DFT results

[HSEsol] YAlTaNbO8 in P2: calculated band-gap energy = 4.89 eV
[rigid-ion Morse (force field)] ordered Ge0.25Si0.75O2 in P312: atomic volume = 17.6 Å^3/atom
[DFT-PBEsol] LiCuPbN2 in P-4m2, external pressure of 8 GPa: lattice parameter a = 3.675 Å, lattice parameter c = 4.424 Å, density = 8.495 g/cm³, average distance from each atom to its closest neighbor = 2.131 Å, minimum distance from Li to its nearest neighbors = 2.212 Å, maximum first-shell Li–neighbour separation r_max = 2.225 Å
[vdW-DF2] FeCo2 in R3m, +3% isotropic strain within the (10-10) plane: N(E) within ~0.2 eV of EF = 1.014 states/eV per atom, spin polarization near EF = -55.80 %, highest spin magnetic moment among all atomic sites = 2.750 μB
[DFT-PBE] PbSiCTe in R3m, external pressure of 2 GPa: calculated band-gap energy = 0.00 eV
[rSCAN] NiO (nickel(II) oxide), freestanding sheet, cell parameters taken from CuO: vacuum work function = 4.89 eV
[DFT-PBEsol] Cu2ZnSnS4 in I-42m: lattice parameter a = 5.379 Å, lattice parameter c = 10.78 Å, density = 4.679 g/cm³, average distance from each atom to its closest neighbor = 2.305 Å [experimental value: a = 5.427, c = 10.848 Å (kesterite, powder, X-ray diffraction), density = 4.54 g/cm³ (kesterite, powder, measured density, not X-ray, direct density measurement)]
[optB86b-vdW] ordered Sc0.6Al0.4N in I4/mmm (remark: doubtful: so small a gap may close between the k-points): calculated band-gap energy = 0.10 eV
[HSE06@PBE] Ba4P2FCl in C2/m, -0.5% isotropic strain within the (010) plane: calculated Eg (direct) = 1.787 eV
[DFT-PBE] ordered CoGe0.625Si0.375 in R3, sheared by +6.75% between the [0001] and [1-100] axes: average distance from each atom to its closest neighbor = 2.329 Å, minimum distance from Ge to its nearest neighbors = 2.333 Å, maximum first-shell Ge–neighbour separation r_max = 2.917 Å
[PBE+D3(BJ)] Sb2Te3 in Pnma, +1.2% uniaxial strain along [001]: strain-induced change in total energy = 0.539 meV atom⁻¹, axial stress under uniaxial loading (tensile positive) = 0.465 GPa
[SevenNet-l3i5 (machine-learned potential)] MgCd2Cu2HgO6 in Cm: bulk modulus B = 94 GPa
[PET-OMat-S+D3(BJ) (machine-learned potential)] ordered CdSe0.2Te0.8 in I-4, +4.5% [110] uniaxial strain: atomic volume = 33.7 Å^3/atom
[DFT-PBE] ScTaPb2Ge2 in C2, +3% isotropic strain within the (100) plane: atomic volume = 21.9 Å^3/atom
[r²SCAN+rVV10] cubic zirconium dioxide, external pressure of 6 GPa: atomic volume = 10.7 Å^3/atom [experimental value: ZrO2 (Fm-3m) at ambient pressure: volume = 10.99 Å³/atom (diffraction)]
[DFT-PBEsol] cubic zirconium monocarbide, +0.8% isotropic strain within the (110) plane: atomic volume = 12.9 Å^3/atom [experimental value: unstrained ZrC (Fm-3m): volume = 12.98 Å³/atom (298 K, diffraction)]
[DFT-PBEsol] LiIr2Tl in P63/mmc: N(E) within ~0.2 eV of EF = 1.047 states/eV per atom
[SCAN] bismuth-V: calculated band-gap energy = 0.00 eV [experimental value: Bi (phase not stated): band gap = 0.8 eV (monolayer, planar honeycomb bonded to SiC(0001), topologically nontrivial gap)]
[PET-OMAD-S (machine-learned potential)] Ru3Pt in Imm2, +2.25% isotropic strain within the (001) plane: strain-induced change in total energy = 24.74 meV atom⁻¹, mean in-plane stress σ∥ (positive = tensile) = 12.34 GPa
[DFT-PBEsol] Mg2CdO3 in C2/m, +1.5% biaxial strain in the (100) plane, other dimensions held: direction-averaged hole mass mh (harmonic mean) = 1.808 mₑ, strain-induced change in total energy = 4.652 meV atom⁻¹, mean in-plane stress σ∥ (positive = tensile) = 4.809 GPa
[DFT-r2SCAN] SrCaHf2O6 in I-42m: electron effective mass = 0.82 mₑ
[SevenNet-l3i5+D3(BJ) (machine-learned potential)] ordered Cd0.2Zn0.8S in P3m1, +1% isotropic strain within the (0001) plane: strain-induced change in total energy = 1.569 meV atom⁻¹, mean in-plane stress σ∥ (positive = tensile) = 1.205 GPa
[DFT-PBE] InNbO4 in C2/m: calculated Eg (direct) = 3.854 eV
[DFT-PBEsol] ordered CrS0.5Se0.5 in P3m1: N(E) within ~0.2 eV of EF = 0.589 states/eV per atom, ⟨vF⟩ = 3.143 10⁵ m/s, spin polarization near EF = 94.44 %, highest spin magnetic moment among all atomic sites = 3.616 μB
[HSE06@PBE] AgTaO3 in Pm-3m: calculated Eg (direct) = 4.153 eV
[DFT-PBEsol] MnFeNi2 in Imm2, +0.5% biaxial strain in the (001) plane: total magnetic moment per atom = 0.00 Bohr magnetons per atom
[DFT-PBE] ZrTiP2Cl2, freestanding sheet (remark: doubtful): N(E) within ~0.2 eV of EF = 0.119 states/eV per atom
[DFT-PBE] Sr2TiNbO6 in P4/mmm, -3% biaxial strain in the (001) plane, other dimensions held: average distance from each atom to its closest neighbor = 2.105 Å, minimum distance from Sr to its nearest neighbors = 2.704 Å, maximum first-shell Sr–neighbour separation r_max = 2.878 Å
[PET-OMat-S (machine-learned potential)] TiVGe4 in F222: atomic volume = 15.5 Å^3/atom
[DFT-PBE] Ge3Si3N8 in P-6, -1% uniaxial strain along [0001]: strain-induced change in total energy = 1.698 meV atom⁻¹, axial stress under uniaxial loading (tensile positive) = -4.243 GPa
[DFT-r2SCAN] InGa3Al2P6 in P3m1: atomic volume = 21.2 Å^3/atom
[DFT-PBEsol] AlBN2 in P3m1, +3% isotropic strain within the (0001) plane: static k value = 12.1